Computed values

compound  space group  method  remark  calculated energy gap [eV]  experimental value
Ra2DyBiO6  Fm-3m, no. 225  r²SCAN  4f levels left out  2.49  -
β-K2SO4-type cesium selenate  Pnma, no. 62  HSE  -  6.19  -
Bi3SCl7  P3m1, no. 156  HSE  -  3.34  -
TlLu2CuTe4  R3m  HSE  -  0.81  -
LiMgVO4  Cmcm, no. 63  HSE  -  5.06  band gap = 3.43 eV (powder, UV-Vis diffuse reflectance)
gallium(III) oxide  Cc, no. 9  HSE  -  4.34  Ga2O3 (β, C2/m): band gap = 4.8 eV (298 K)
Na2NiP2  Cmcm  HSE  -  1.02  -
LiBeSb  P63mc, no. 186  HSE  -  1.28  -